| Crystal | Symmetry | Functional | Remark | Calculated bandgap energy [eV] | expt. |
|---|---|---|---|---|---|
| ScGaO3 | R3c | HSE | - | 5.72 | - |
| ZnAl2Zr7N11 | P31m | r²SCAN | - | 0.00 | - |
| tetragonal SrIr2As2 | I4/mmm | r²SCAN | - | 0.00 | - |
| orthorhombic Al4As2S3 | Pna21 | HSE | - | 3.43 | - |
| monoclinic CsNbO2F2 | Pc | an optimally tuned hybrid with spin-orbit coupling | - | 5.05 | - |
| trigonal Ni4Ta2O9 | P-3c1 | HSE | - | 4.64 | - |
| NaMgP | P63mc | TASK | - | 3.15 | - |
| cubic Ba2Ge4Te3Se7 | F-43m | G0W0 with spin-orbit coupling | - | 2.13 | - |
| Y4NiAu3 | Pmm2 | r²SCAN | - | 0.00 | - |
| monoclinic ZnGaGeN3 | Cc | HSE | - | 3.22 | ZnGaGeN3 (alloy, P63mc): band gap 3.03 eV (diffuse reflectance) |
| BiSbSeS3 | C2/m | HSE | - | 1.46 | - |
| hexagonal BaY3(O2)F9 | P-6m2 | HSE | - | 6.61 | - |
| monoclinic Cu2CdO4 | P2/c | r²SCAN+U | - | 0.44 | - |
| orthorhombic Os2GeSi2 | Pbcn | HSE | - | 1.42 | - |
| Si2OS3 | P-31m | HSE06+D3 | - | 4.46 | - |
| pyrochlore bismuth iridate | - | r²SCAN | - | 0.00 | band gap 0 eV (a metal, no gap) |
| monoclinic Os8Al4Ge3Si6 | C2/c | HSE | - | 1.34 | - |
| hexagonal Ta3Te4 | P63/m | r²SCAN+rVV10 | - | 0.00 | - |
| trigonal DyHfN2I | P3m1 | DD-RSH-CAM | 4f levels left out | 2.35 | - |
| Na4CdP2 | I212121 | G0W0 with spin-orbit coupling | - | 1.37 | - |
| Sr17LaCoTi6Ge2O36 | I4mm | DD-r²SCANH with spin-orbit coupling | - | 3.43 | - |
| dimorphite (tetraarsenic trisulfide) | Pnma | HSE | - | 2.71 | - |
| hexagonal strontium monotelluride (SrTe) | P63/mmc | HSE | - | 2.64 | SrTe (Fm-3m): smallest direct gap 3.6 eV (optical spectroscopy) |
| NdOF | Pnma | HSE | 4f levels left out | 6.58 | - |
| trigonal Bi4SiTe7 | P-3m1 | r²SCAN+rVV10 | without spin-orbit coupling | 0.75 | - |
| orthorhombic MgBeSiO4 | Pnma | DD-r²SCANH | - | 9.80 | - |
| tetragonal LiAgBeSiTe4 | I-4 | DD-RSH-CAM with spin-orbit coupling | - | 2.06 | - |
| rhombohedral InSbTe2 | R-3m | r²SCAN+rVV10 | - | 0.00 | - |
| monoclinic BaY4Ge3Si2O17 | P21/m | HSE | - | 5.97 | - |
| cubic barium zirconium oxide | Pm-3m | HSE | - | 4.72 | band gap 4.74 eV (cubic perovskite, UV-visible transmittance) |
| tetragonal Nb2Ni | P42/mnm | r²SCAN | - | 0.00 | - |
| tetragonal CsAlSn4Ge | I-4m2 | r²SCAN | - | 0.00 | - |